Computed values

Compound  Space group  System  Method  Remark  Result  measured
cubic Fe₃Cd  Pm3̄n, cubic  -  LDA  -  density of states within about 0.4 eV of the Fermi level 0.971 states/eV per atom; spin polarisation near the Fermi level -39.89 %; largest spin moment on one atom 2.322 μB  -
monoclinic Sn₃Pb₃Se₂Te₄  Pm, monoclinic  -  PBEsol  -  formation energy -0.38 eV per atom  -
monoclinic BaSr₂TeSe₂  Cc, monoclinic  -  HSE06  -  mean distance from Se to its 6 nearest neighbours 3.242 Å  -
BaSr3In4As2P2  Cm  2 + 2 superlattice  HISS  -  volume 31.0 Å³ per atom  -
triclinic Zr₂Ta₂Pt₄SiGe₃  P1, triclinic  2 + 2 superlattice  r2SCAN  -  formation energy -0.81 eV per atom  -
cubic Mg₃ZnS₄  P4̄3m, cubic  -  G0W0+BSE  -  median energy of the optical transitions 6.640 eV  -
MnPtSe4  C2/m  -  LDA  -  volume 18.8 Å³ per atom  -
tetragonal Ti₂Cu₃  I4/mmm, tetragonal  -  HSEsol  -  calculated band gap 0.00 eV  -
monoclinic SnPbSb₂O₄ICl  Cm, monoclinic  2 + 2 superlattice  r2SCAN  -  electron effective mass 0.47 electron masses  -
orthorhombic CoPt₂NiAl₄  Pmmm, orthorhombic  -  optB88-vdW  doubtful: it includes the strain energy of another functional's geometry  formation energy -0.78 eV per atom  -
cubic Cr₃Co  Pm3̄n, cubic  -  r2SCAN  -  formation energy 0.29 eV per atom  -
tetragonal MgZnSi  P4₂/mmc, tetragonal  1 + 1 superlattice  PET-OMat-S (machine-learned potential)  -  bulk modulus 56 GPa  -
monoclinic LaYTa₂O₈  Cm, monoclinic  1 + 1 superlattice  HSE06  -  density 7.396 g/cm³; mean distance to the nearest neighbour 2.005 Å; lattice constant a 14.98 Å; lattice constant b 3.899 Å; lattice constant c 5.519 Å; β of the conventional cell 91.06 °  -
Ca2In2S5  -  sheet, two layers, parallel, S over a deeper S  rVV10  -  electron affinity 5.28 eV  -
HfFeAg4  F-43m  -  HSE06  -  density of states within about 0.4 eV of the Fermi level 0.672 states/eV per atom; spin polarisation near the Fermi level -34.64 %; largest spin moment on one atom 3.364 μB  -
rhombohedral V₃Cr₃Sn₂  R32, rhombohedral  1 + 1 superlattice  r2SCAN  -  formation energy 0.13 eV per atom  -
L12 NbCo3  Pm-3m  -  r2SCAN  -  density of states within about 0.4 eV of the Fermi level 0.849 states/eV per atom  -
Ba2BiSbO6  C2/m  1 + 1 superlattice  r2SCAN  -  calculated band gap 2.24 eV  -
Sb2SSe2  -  sheet, two layers, parallel, Se over S  rev-vdW-DF2  -  electron affinity 5.15 eV  -
orthorhombic MnFeCoGa  Pmm2, orthorhombic  2 + 2 superlattice  PBEsol  doubtful  magnetic moment 0.77 μB per atom  MnFeCoGa (F-43m): saturation moment per atom = 0.8 μB (5 K, SQUID magnetometry)
monoclinic NaInAs  C2/m, monoclinic  -  PBEsol  -  volume 26.6 Å³ per atom  -
orthorhombic MnNiSeS  Pmm2, orthorhombic  1 + 1 superlattice  optPBE-vdW  -  density of states within about 0.4 eV of the Fermi level 0.763 states/eV per atom  -
tetragonal Gd₂VAsO₈  I4̄m2, tetragonal  1 + 1 superlattice  HSE06  -  calculated band gap 5.05 eV  -
trigonal Ag₄PtAu  P3̄m1, trigonal  2 + 2 superlattice  r2SCAN  -  formation energy -0.04 eV per atom  -